At the DFT-PBE level, orthorhombic lutetium chromite shows a volume of 11 Å³/atom.
At the HSEsol level, CdZnPN3 (P21, monoclinic) shows a volume of 11 Å³/atom.
At the DFT (r2SCAN) level, Ca2PtZn (Amm2) shows a volume of 24 Å³/atom.
At the DFT-PBE level, Li2CdSiO4 (Pmn21, orthorhombic) shows a volume of 11 Å³/atom. As measured, Li2CdSiO4 (Pnma) has a volume of 11.11 Å³/atom (diffraction).
At the DFT (r2SCAN) level, Cs2MgSn (Cmcm, orthorhombic) shows a volume of 45 Å³/atom.
According to DFT (r2SCAN), Ca3PdIn3Ga2 (P-62m, hexagonal) has a volume of 23 Å³/atom.
According to DFT (r2SCAN), HfMn2Pt3Sb3 (Imm2) has a volume of 21 Å³/atom.
At the DFT (r2SCAN) level, MnF3 (manganese trifluoride) (Pm-3m, cubic) shows a volume of 14 Å³/atom. Experimentally, MnF3 (C2/c) has a volume of 12.55 Å³/atom (diffraction).
According to DFT (r2SCAN), CsHP2O6 (P1) has a volume of 17 Å³/atom.
At the DFT (r2SCAN) level, LiEu2Ir (Fm-3m, cubic) shows a volume of 23 Å³/atom.
According to DFT (r2SCAN), Ni2Ga2O5 (C2/m, monoclinic) has a volume of 10 Å³/atom.
At the r²SCAN+rVV10 level, Rb3Nb2AsSe11 (Cc) shows a volume of 29 Å³/atom. Experimentally, Rb3Nb2AsSe11 (Cc) has a volume of 29.12 Å³/atom (diffraction).
At the hybrid DFT (HSE06) level, CsAlI4 (P21/c) shows a volume of 54 Å³/atom.
According to r²SCAN+rVV10, AgCrP2Se6 (C2, monoclinic) has a volume of 23 Å³/atom.
At the HSEsol level, CsTaCl6 (C2/c) shows a volume of 30 Å³/atom.
According to DFT (r2SCAN), CsCuHfSe2S (Cmcm, orthorhombic) has a volume of 26 Å³/atom.